Simulation summary

Calculations on Nb substituting for Ga in InGaZnO4 (R3m) (1 in 4) with r²SCAN yield a lattice parameter a of 3.352 Å, a lattice parameter c of 26.05 Å, an avg. dopant–NN distance (5 neighbors) of 2.008 Å and a volume change per atom of 3.639 %.

With HSE06+D3, we obtain for an In-on-Al substitution (site 2 of 2) in Ga3AlSe4 (P3m1, No. 156) (12.5% In-doped) a lattice parameter a of 3.762 Å, a lattice parameter c of 32.98 Å, an avg. dopant–NN distance (4 neighbors) of 2.613 Å and a volume change per atom of 0.532 %.

Calculations on SrAl2TiO6 (C2/c, No. 15) with GGA-PBEsol yield a lattice parameter a of 8.661 Å, a b-axis lattice constant of 11.03 Å, a lattice parameter c of 6.126 Å, a D_calc of 3.596 g/cm^3, a mean NN distance of 1.884 Å and a conventional-cell β of 115.7 deg.

Calculations on Zn substituting for Ni in Ba3CaNi (R-3m) (1 in 7) with GGA-PBEsol yield a lattice parameter a of 8.617 Å, a lattice parameter c of 10.55 Å, an avg. dopant–NN distance (6 neighbors) of 3.218 Å and a volume change per atom of 2.433 %.

Calculations on PdTl2F6 (Fm-3m) with GGA-PBEsol yield a lattice parameter a of 8.530 Å.

Calculations on orthorhombic SrSnO3 (Pnma, No. 62) with HSE yield a lattice parameter a of 5.724 Å, a b-axis lattice constant of 8.073 Å, a lattice parameter c of 5.706 Å, a D_calc of 6.406 g/cm^3, a mean NN distance of 2.148 Å and a minimum nearest-neighbour distance of 2.057 Å. In the lab, it shows a = 5.707, b = 8.064, c = 5.707 Å (diffraction, on the paper's own axes) and a density of 6.56 g/cm³ (orthorhombic, powder, X-ray density).

Calculations on HfFe6Sn6 (P6/mmm, No. 191) with GGA-PBEsol (remark: not the ground state) yield a lattice parameter a of 5.279 Å, a lattice parameter c of 8.753 Å, a D_calc of 9.637 g/cm^3, a mean NN distance of 2.684 Å and a minimum nearest-neighbour distance of 2.639 Å.

Calculations on Bi substituting for Te (site 1 of 2) in SrCa5Te6 (C2/m) (1 in 18) with r²SCAN yield a lattice parameter a of 7.901 Å, a b-axis lattice constant of 13.63 Å, a lattice parameter c of 7.898 Å, an avg. dopant–NN distance (6 neighbors) of 3.234 Å and a volume change per atom of 0.266 %.

Calculations on Mo2C (Pnnm, No. 58) with r²SCAN yield a lattice parameter a of 4.695 Å, a b-axis lattice constant of 5.248 Å, a lattice parameter c of 3.018 Å, a D_calc of 9.107 g/cm^3, a mean NN distance of 2.100 Å and a minimum nearest-neighbour distance of 2.100 Å. Experimentally, Mo2C (hexagonal, P63/mmc) has a density of 8.9 g/cm³.

Calculations on a W-on-Hf substitution (site 4 of 5) in Hf7TiC2N2 (Pmm2, No. 25) (on 1 of 21 sublattice sites) with r²SCAN yield a lattice parameter a of 3.260 Å, a b-axis lattice constant of 7.606 Å, a lattice parameter c of 7.386 Å, an avg. dopant–NN distance (3 neighbors) of 2.160 Å and a volume change per atom of -1.273 %.

Calculations on Cu substituting for Fe in Yb2FeS4 (I41/amd) (1 in 4) with GGA-PBEsol yield a lattice parameter a of 7.531 Å and a lattice parameter c of 10.66 Å.

With r²SCAN, we obtain for LaRhGe (I4_1md, No. 109) a lattice parameter a of 4.381 Å, a lattice parameter c of 14.15 Å, a D_calc of 7.689 g/cm^3, a mean NN distance of 2.664 Å and a minimum nearest-neighbour distance of 2.444 Å.

With r²SCAN, we obtain for a Hg-on-Zn substitution in CdZnGeO4 (Imma, No. 74) (on 1 of 4 sublattice sites) a lattice parameter a of 5.966 Å, a b-axis lattice constant of 6.154 Å, a lattice parameter c of 9.069 Å, an avg. dopant–NN distance (6 neighbors) of 2.334 Å and a volume change per atom of 2.941 %.

Calculations on a S-on-N substitution (site 1 of 4) in HfZr7N8 (P-6m2, No. 187) (12.5% S-doped) with r²SCAN yield a lattice parameter a of 3.211 Å, a lattice parameter c of 22.73 Å, an avg. dopant–NN distance (6 neighbors) of 2.630 Å and a volume change per atom of 5.718 %.

Calculations on tetragonal SrHfO3 (I4/mcm, No. 140) with GGA-PBEsol yield a lattice parameter a of 5.715 Å and a lattice parameter c of 8.270 Å.

With r²SCAN, we obtain for a Zn-on-Fe substitution in ZrFeCo4 (F-43m, No. 216) (on 1 of 4 sublattice sites) a lattice parameter a of 6.747 Å, an avg. dopant–NN distance (16 neighbors) of 2.830 Å and a volume change per atom of 0.436 %.

Calculations on a Se-on-In substitution in CuAu-ordered CuInS2 (on 1 of 8 sublattice sites) with r²SCAN yield a lattice parameter a of 3.932 Å, a lattice parameter c of 5.518 Å, an avg. dopant–NN distance (4 neighbors) of 2.657 Å and a volume change per atom of 0.504 %.

With GGA-PBEsol, we obtain for a thin film exposing the (010) face of AgCo2NiF8 (around 10 Å in thickness, indices relative to the ordered structure's axes) (remark: not the ground state) a lattice parameter a of 6.467 Å, a b-axis lattice constant of 6.628 Å, a mean NN distance of 1.990 Å and a distance between the outermost atomic planes of 9.205 Å.

Calculations on Cd substituting for Cr in MnCrF5 (C2/c) (16.7% Cd) with r²SCAN yield a lattice parameter a of 8.572 Å, a b-axis lattice constant of 6.339 Å, a lattice parameter c of 7.405 Å, an avg. dopant–NN distance (6 neighbors) of 2.204 Å and a volume change per atom of 1.196 %.

With r²SCAN, we obtain for a C-on-N substitution (site 5 of 8) in YSc4In3N8 (Pm, No. 6) (on 1 of 16 sublattice sites) a lattice parameter a of 5.662 Å, a b-axis lattice constant of 3.274 Å, a lattice parameter c of 10.82 Å, an avg. dopant–NN distance (6 neighbors) of 2.313 Å and a volume change per atom of 0.794 %.

Calculations on an Ag-on-In substitution in delafossite CuInO2 (R-3m, No. 166) (on 1 of 7 sublattice sites) with r²SCAN yield a lattice parameter a of 3.314 Å, a lattice parameter c of 17.39 Å, an avg. dopant–NN distance (6 neighbors) of 2.283 Å and a volume change per atom of 0.238 %.

Calculations on Nb3WCN3 (P3m1, No. 156) with r²SCAN yield a lattice parameter a of 2.943 Å, a lattice parameter c of 11.49 Å, a D_calc of 9.950 g/cm^3, a mean NN distance of 2.204 Å and a minimum nearest-neighbour distance of 2.160 Å.

With r²SCAN, we obtain for Sb substituting for Te in Cu3NbSe3Te (R3m) (1 in 4) a lattice parameter a of 8.180 Å, a lattice parameter c of 9.787 Å and a volume change per atom of -0.111 %.

Calculations on Al substituting for Zn (site 1 of 3) in MgZn5O6 (P2) (1 in 10) with r²SCAN yield a lattice parameter a of 4.549 Å, a b-axis lattice constant of 4.575 Å, a lattice parameter c of 7.196 Å, an avg. dopant–NN distance (4 neighbors) of 1.796 Å and a volume change per atom of -0.121 %.

With r²SCAN, we obtain for a Hf-on-Ti substitution (site 1 of 2) in Ti4MoC5 (R-3m, No. 166) (on 1 of 16 sublattice sites) a lattice parameter a of 3.068 Å, a lattice parameter c of 37.80 Å, an avg. dopant–NN distance (6 neighbors) of 2.224 Å and a volume change per atom of 1.206 %.

With r²SCAN, we obtain for a Zn-on-Si substitution in Cu2CdSiS4 (Pmn2_1, No. 31) (on 1 of 4 sublattice sites) a lattice parameter a of 7.615 Å, a b-axis lattice constant of 6.481 Å, a lattice parameter c of 6.269 Å, an avg. dopant–NN distance (4 neighbors) of 2.296 Å and a volume change per atom of 1.190 %.

Calculations on Y2OsNiSi3Ge (Pm, No. 6) with r²SCAN yield a lattice parameter a of 4.086 Å, a b-axis lattice constant of 4.033 Å, a lattice parameter c of 8.710 Å, a D_calc of 6.945 g/cm^3, a mean NN distance of 2.501 Å and a mean bond length at the Ge site for 3-fold coordination of 2.403 Å.

With r²SCAN, we obtain for MgCdZn4O6 (P3, No. 143) a lattice parameter a of 5.723 Å and a lattice parameter c of 5.266 Å.

With r²SCAN, we obtain for FePt4 (I4/m, No. 87) a lattice parameter a of 6.154 Å, a lattice parameter c of 3.919 Å, a D_calc of 18.71 g/cm^3, a mean NN distance of 2.724 Å and a minimum nearest-neighbour distance of 2.721 Å.

With r²SCAN, we obtain for an I-on-S substitution in Zn3SSe2 (Cc, No. 9) (on 1 of 6 sublattice sites) a lattice parameter a of 6.924 Å, a b-axis lattice constant of 12.00 Å, a lattice parameter c of 6.898 Å, an avg. dopant–NN distance (4 neighbors) of 2.794 Å and a volume change per atom of 4.084 %.

With r²SCAN, we obtain for Ni2AgSn4 (R-3m, No. 166) a lattice parameter a of 4.244 Å, a lattice parameter c of 26.71 Å, a D_calc of 8.371 g/cm^3, a mean NN distance of 2.636 Å and a minimum nearest-neighbour distance of 2.597 Å.

With r²SCAN, we obtain for a W-on-Si substitution (site 2 of 3) in orthorhombic BaSi2 (on 1 of 16 sublattice sites) a lattice parameter a of 8.916 Å, a b-axis lattice constant of 6.847 Å, a lattice parameter c of 11.59 Å, an avg. dopant–NN distance (3 neighbors) of 2.617 Å and a volume change per atom of -0.238 %.